aluminum nitride (F4̄3m), in the GaN lattice | DFT-PBE (remark: without LO-TO splitting) | maximum zone-center phonon frequency (no LO-TO splitting): 548 1/cm; vs experiment: AlN (F-43m): highest zone-centre phonon = 646 cm⁻¹ (film, infrared spectroscopic ellipsometry)
Sr₂MnCoO₆ (P4/mmm), (100) biaxial strain, ε = -0.8% | DFT (LDA) | electronic density of states near the Fermi level (within about 0.2 eV): 0.652 states/eV per atom | spin polarization near the Fermi level: 15.10 % | largest local magnetic moment (spin contribution): 2.180 μB | energy difference ΔE with respect to the unstrained lattice: 1.397 meV atom⁻¹ | half-trace of the in-plane stress tensor (compression negative): -2.499 GPa
ordered SrHf₀.₅Ti₀.₅O₃ (Pmm2) | DFT-PBE | lowest optical-branch frequency at the BZ center (negative for an imaginary mode): -171.9 1/cm
ordered Cd₀.₃₇₅Zn₀.₆₂₅S₀.₆₂₅Se₀.₃₇₅ (Cm) | SevenNet-0 (machine-learned potential) | compression modulus: 57 GPa